First-principles data

crystal & symmetry & system & theory & remark & result & measured \\
\hline
BaSrMgGa2As4 & Cm & - & HSEsol & - & calculated smallest direct gap 0.714 eV & - \\
ferroelectric LiNbO3 & R3c & +4.5% shear strain between [0001] and [11-20] & DD-r²SCANH & - & calculated smallest direct gap 5.583 eV & unstrained LiNbO3 (R3c): smallest direct gap 3.9 eV (single crystal, 298 K, direct transition) \\
ZnCdAl4O8 & F-43m & at 8 GPa & DFT-r2SCAN & - & calculated smallest direct gap 4.150 eV & - \\
zinc-blende GaN & F-43m & - & GW (G₀W₀@PBEsol) & - & calculated smallest direct gap 2.914 eV & band gap 3.3 eV (zincblende, extrapolated to 0 K) \\
C$_{5}$H$_{5}$BrNO$_{4}$Re & P-1 & - & CAM-B3LYP & - & calculated smallest direct gap 7.303 eV & - \\
KNaSrCaI$_{6}$ & R3 & +1% uniaxial strain parallel to [11-20] & HSEsol & - & calculated smallest direct gap 4.884 eV & - \\
Na$_{2}$AgCoCl$_{6}$ & P-3m1 & - & DFT-r2SCAN & - & calculated smallest direct gap 1.360 eV & - \\
Al$_{4}$B$_{3}$As$_{7}$ & R3m & at the lattice parameters of Ga$_{4}$B$_{3}$As$_{7}$ & DFT-PBEsol & - & calculated smallest direct gap 0.457 eV & - \\
Pb4SSe2Te & P4mm & - & DFT-HSE06 & - & calculated smallest direct gap 0.615 eV & - \\
chalcopyrite ZnSiP2 & I-42d & - & r²SCAN50 & - & calculated smallest direct gap 4.101 eV & smallest direct gap 2.96 eV (300 K, electroreflectance) \\
C$_{5}$H$_{12}$O$_{4}$ & I-4 & at a pressure of 8 GPa & HSE06+D3 & - & calculated smallest direct gap 7.311 eV; hole mass (harmonic mean over directions) 1.779 m_e & - \\
C$_{3}$H$_{3}$IO$_{2}$ & Cmce & at a pressure of 2 GPa & PBEsol0 & - & calculated smallest direct gap 4.034 eV & - \\
MgHg$_{3}$S$_{4}$ & R3m & under biaxial strain of +1.6% in the (0001) plane & MS0 & - & calculated smallest direct gap 0.234 eV & - \\
Sn6H16O4P2 & P-1 & - & DD-RSH-CAM & - & calculated smallest direct gap 3.958 eV & - \\
orthorhombic tridymite (SiO$_{2}$) & C222$_{1}$ & +5.4% shear, axes [001] and [100] & DFT-HSE06 & - & calculated smallest direct gap 7.399 eV; energy relative to the unstrained cell 3.578 meV/atom; shear stress 1.383 GPa & unstrained SiO2 (P42/mnm): optical gap 8.75 eV (single crystal, 290 K, optical absorption threshold) \\
CsAuHgO$_{2}$ & Cmme & - & GW (G₀W₀@HSE06) & - & calculated smallest direct gap 2.672 eV & - \\
PbFI & - & freestanding sheet, +1% in-plane uniaxial strain perpendicular to the shortest lattice vector & DFT (LDA) & - & calculated smallest direct gap 2.583 eV & - \\
Cd$_{6}$S$_{2}$SeTe$_{3}$ & P3m1 & - & evGW0@r²SCAN & - & calculated smallest direct gap 1.083 eV & - \\
NaTaI6 & C2/m & +2% biaxial strain in the (010) plane, other dimensions held & r²SCANh & - & calculated smallest direct gap 1.885 eV & - \\
ZnO & F-43m & +2.25% shear, axes [110] and [001] & DD-RSH-CAM & doubtful: differences from other cells or methods may come from unequal k-meshes, smearings or other settings & calculated smallest direct gap 3.178 eV; median energy of the optical transitions 10.27 eV & unstrained ZnO (zinc blende, F-43m): band gap 3.27 eV \\
LiBi$_{4}$Nb$_{3}$O$_{14}$ & C2/c & - & DSH+SOC & - & calculated smallest direct gap 4.546 eV & band gap 3.0 eV (UV-visible spectra) \\
AlAs & - & under biaxial strain of -3% in the (001) plane & HSE06@PBE & - & calculated smallest direct gap 2.906 eV & unstrained AlAs (F-43m): smallest direct gap 3.01 eV (300 K) \\
C$_{10}$H$_{6}$O$_{6}$ & C2/c & at a pressure of 3 GPa & DD-PBE0 & - & calculated smallest direct gap 4.079 eV & - \\
Mg$_{3}$Pb$_{3}$Se$_{5}$Te & P3m1 & - & PBEsol0 & - & calculated smallest direct gap 2.490 eV & - \\